- TaTh₂ScO₈ (space group P2): r²SCAN crystallographic density Dx 8.48 g/cc, cohesive energy 7.68 eV atom⁻¹
- Tl₃AuBa (space group I4mm): r2SCAN+rVV10 E_form -0.40 eV atom⁻¹
- Li2OsGe (space group F-43m): the learned potential PET-MAD, at its own relaxed structure and not DFT's MLIP-relaxed volume 12.80 A^3/atom, E_f (MLIP energies, MLIP-relaxed geometries) -0.062 eV atom⁻¹, MLIP energy above competing phases (MLIP-relaxed structures) 219 meV/atom
- CdOHBr (space group P6₃mc): r²SCAN E_form -1.14 eV atom⁻¹
- PdNa₂C₂ (space group P3̄m1): r2SCAN+rVV10 average volume per atom 17.6 A^3/atom
- Sn₂Pt₃Mg₃Ge (space group Imm2): r²SCAN fraction of incident solar radiation absorbed by a flat surface 24 %, plasmonic quality factor −ε1/ε2 at 532 nm 2.22, R(532 nm) 75 %, visible light transmission (VLT) at 10 nm film thickness 59 %, reflectance contrast between polarisations at 532 nm 1 points, second-largest principal plasma energy ħω_p as a fraction of the largest 0.93
- γ-ZnCl₂: HSE calculated Eg 5.31 eV
- Ru₂FeNb (space group P4/mmm): r2SCAN, from the Fermi surface average plasma frequency 3.89 eV
- TlAlSe2 (space group I4/mcm): a calculation of effective masses (r2SCAN on HSE06's structure, without spin-orbit coupling) ⟨mh*⟩ 0.64 mₑ, m*_DOS,e 0.32 mₑ, lightest principal electron mass 0.17 mₑ, heaviest principal electron mass 0.46 mₑ, energy separation to the next conduction band at the CBM 3.06 eV, density of states effective mass of holes mdh 1.29 mₑ
- Al₂NbTi (space group P4/mmm): r²SCAN net spin moment 0.00 μB per atom
- CoTa₃ (space group Pm3̄n): r2SCAN+rVV10 principal component of the electric field gradient at the tantalum nucleus 27.43 10²¹ V/m², EFG asymmetry parameter η at Ta 0.00, frequency of the uppermost line in the ¹⁸¹Ta NQR spectrum 450.48 MHz, ¹⁸¹Ta quadrupole coupling constant 2102.25 MHz
- L-Mg₂NF: HSE calculated Eg 3.68 eV
- cubic BaSnO3 (space group Pm-3m), start: r²SCAN: G0W0 from r2SCAN smallest vertical quasi-particle gap at the G₀W₀ level with an r²SCAN reference 3.57 eV, offset of the smallest direct gap above the band gap in G0W0 starting from r2SCAN 0.46 eV [lab value: smallest direct gap 3.1 eV (cubic perovskite, single crystal, optical transmission)]
- SnCsP (space group P6₃mc): rev-vdW-DF2 E_form -0.40 eV atom⁻¹
- RbC₂O₂ (space group I4/mmm): r²SCAN E_form -1.07 eV atom⁻¹
- TiTeSe (space group P3̄m1): r2SCAN+rVV10 net spin moment 0.00 μB per atom
- Pd₂KSe₃ (space group P3̄m1): optB86b-vdW net spin moment 0.00 μB per atom
- Cd₂HgBr₆ (space group C2/m): r2SCAN+rVV10 with independent particles and HSE06's gap ion-clamped dielectric constant within the independent-particle approximation (IPA) 4.26, Abbe value 19.3, spread of the absorption onset energy E_onset between polarisations 0.16 eV, theoretical maximum solar cell efficiency for a film 500 nm thick 0.9 %, absorption coefficient at 589 nm 0.00 per μm
- PbHgTb (space group Cmmm): r²SCAN (remark: 4f moments left out) net spin moment 0.00 μB per atom
- CdPtSr (space group Pnma): r²SCAN volume-normalized absorption cross-section of a small spherical particle in water, averaged over λ = 700–1350 nm 6.8 μm² per μm³, volume-normalized absorption cross-section of a small spherical particle in water, averaged over λ = 400–700 nm 21.0 μm² per μm³
- LiSiC2 (space group P-3m1), gap: HSE06, wavelength: 589, thickness: 500: r2SCAN with independent particles and HSE06's gap, at 589 nm n at 589 nm (for ħω < direct Eg) 2.51, refractive-index anisotropy Δn at 589 nm (when below the direct energy gap) 0.136
- NO₂ (space group P6₃mc), element: O: r²SCAN mean screening shift of the O 1s core level 1.76 eV
- cubic double perovskite IrYBa₂O₆: r²SCAN average volume per atom 14.6 A^3/atom
- Mg₃Se₈ (space group R3̄): r2SCAN, for the best-conducting or the mean polarisation Epl of the lowest plasmon mode (best-conducting or average polarization) 1.15 eV